Computed values

## silicon mononitride (SiN) (space group Pnnm)
DFT (PBEsol) results
formation energy from the elements: -0.94 eV per atom

## ZrY2N2 (space group R-3m)
rVV10 results
formation energy from the elements: -1.41 eV per atom

## Al4AsS3 (space group I4/mmm)
DFT-LDA results
remark: without LO-TO splitting
maximum zone-center phonon frequency (no LO-TO splitting): 291 cm⁻¹

## SrN3Cl (space group P21/m)
DFT-LDA results
calculated band gap E_g: 4.23 eV

## hafnium(IV) oxide (HfO2) (space group Pnma)
r2SCAN meta-GGA results
remark: without LO-TO splitting
maximum zone-center phonon frequency (no LO-TO splitting): 684 cm⁻¹
experimental value: HfO2 (P21/c): highest zone-centre phonon = 773 cm⁻¹ (Raman scattering)

## Sn2InPtBa (space group Imm2), (001)-plane biaxial strain: +0.8%
DFT (PBEsol) results
volume per atom: 26.6 Å^3/atom

## Ta2CSi (space group Pmn21)
r2SCAN meta-GGA results
volume per atom: 14.1 Å^3/atom

## LaCuS2 (space group P3m1), at 3 GPa
DFT (PBEsol) results
remark: without LO-TO splitting
maximum zone-center phonon frequency (no LO-TO splitting): 346 cm⁻¹

## ordered Hf0.75Zr0.25S2 (space group Pm)
PET-MAD-S 1.6+D3(BJ) (machine-learned potential) results
largest normal-mode wavenumber at the simulation cell's Brillouin-zone center: 341.2 cm⁻¹
ΔH_mix relative to HfS2 (R-3m) and ZrS2 (R-3m): -0.383 meV/atom

## HfZrSnC (space group P63mc)
MACE-MPA-0 (machine-learned potential) results
remark: without LO-TO splitting
maximum zone-center phonon frequency (no LO-TO splitting): 462 cm⁻¹

## SnCuF6 (space group P-1)
AM05 results
remark: doubtful
min. optical phonon freq. at Γ (imag. as negative): 141.9 cm⁻¹

## ScAl3O6 (space group R-3)
HSE06 hybrid DFT results
calculated band gap E_g: 6.26 eV

## Al2SrAs2 (space group P63/mmc)
r2SCAN meta-GGA results
volume per atom: 24.8 Å^3/atom

## ordered Cu2ZnSnSe0.5S3.5 (space group Pm)
r2SCAN meta-GGA results
ρ_calc: 4.754 g/cm³
mean nearest-neighbour distance: 2.322 Å
lattice constant a: 6.346 Å
lattice constant b: 7.646 Å
unit cell dimension c: 6.664 Å
β angle of the conventional unit cell: 90.01 °

## AlPtRuMn (space group F-43m)
HSE06 hybrid DFT results
min. optical phonon freq. at Γ (imag. as negative): 177.1 cm⁻¹

## CaN6 (space group Fddd)
SevenNet-0 (machine-learned potential) results
volume per atom: 13.7 Å^3/atom

## niobium disilicide (NbSi2) (space group Cmcm)
r2SCAN+rVV10 results
volume per atom: 14.9 Å^3/atom
experimental value: NbSi2 (P6222): volume = 14.60 Å³/atom (diffraction)

## Co3Ge (space group Pm-3m)
r2SCAN meta-GGA results
remark: doubtful: the cells may be in different spin or electronic states, so their differences needn't come from the stated change
lattice constant a: 3.594 Å
ρ_calc: 8.924 g/cm³
mean nearest-neighbour distance: 2.541 Å
average distance between Ge and its 12 nearest neighbours: 2.541 Å

## Cs2K2ZnBi2 (space group R-3m)
DFT (PBEsol) results
m_h* (harmonic average over directions): 1.204 mₑ
arithmetic mean of the Voigt and Reuss shear moduli: 5.53 GPa
E_VRH: 14.13 GPa
c11: 19.32 GPa
c12: 7.09 GPa

## wurtzite InAs (space group P63mc), -1.6% uniaxial strain along [0001]
HSE06 hybrid DFT results
volume per atom: 28.2 Å^3/atom
experimental value: unstrained InAs (F-43m): volume = 27.79 Å³/atom (diffraction)

## Sc2RuAl (space group Fm-3m), on the lattice of Sc2RuCo
DFT (PBEsol) results
electron-phonon coupling parameter: 0.327
electron mean free path at 300 K: 6.832 nm

## ScAcK2Se4 (space group P2/m)
r2SCAN+SOC results
formation energy from the elements: -1.94 eV per atom

## half-Heusler PtTiGe, (110)-plane biaxial strain: +1.5%
TPSS results
strain energy E_s: 5.783 meV/atom
mean in-plane stress (negative in compression): 3.631 GPa

## Ga2BNP2 (space group Cm)
DFT-LDA results
remark: doubtful: the gap is so narrow that the bands may be inverted
m_h* (harmonic average over directions): 0.279 mₑ